Within SevenNet-0 (machine-learned potential), A-La2O3 is found to have a V/N of 16.6 Å³ per atom. Experiment gives La2O3 (Ia-3) a volume of 18.62 Å³/atom (diffraction).

Within DFT-PBEsol, akimotoite (MgSiO3) [R-3] (ε_[0001] = +1%, uniaxial) is found to have a V/N of 8.9 Å³ per atom. Experiment gives unstrained MgSiO3 (R-3) a volume of 8.75 Å³/atom (diffraction).

Within PET-OMAD-S (machine-learned potential), Hg2BeS2Se [I-4m2] is found to have a V/N of 22.0 Å³ per atom.

Within DFT (r2SCAN), coesite (SiO2) is found to have a V/N of 11.5 Å³ per atom. In the lab, it shows a volume of 11.38 Å³/atom (diffraction).

MnFeNi [P3m1] was studied in PET-OMAD-S (machine-learned potential), where its V/N equals 10.2 Å³ per atom.

SnSi3 [Pmma] was studied in DFT (r2SCAN), where its V/N equals 23.1 Å³ per atom.

ScPb2NbO6 [P4/mmm] was studied in DFT-PBEsol, where its V/N equals 13.2 Å³ per atom.

Within MACE-MPA-0 (machine-learned potential), GeO2 [P6422] is found to have a V/N of 16.8 Å³ per atom. Experiment gives GeO2 (P42/mnm) a volume of 9.23 Å³/atom (diffraction).

Hf2CSi [Pmm2] was studied in DFT-PBE, where its V/N equals 16.4 Å³ per atom.

Within MACE-MPA-0 (machine-learned potential), AuNiSn2 [P-31m] is found to have a V/N of 20.7 Å³ per atom.

Within DFT-PBEsol, Ca3ZnF8 [Cmmm] is found to have a V/N of 14.6 Å³ per atom.

Within DFT-PBE, WMoN2 [Pmm2] (ε_biax = +1% in the (010) plane) is found to have a V/N of 10.4 Å³ per atom.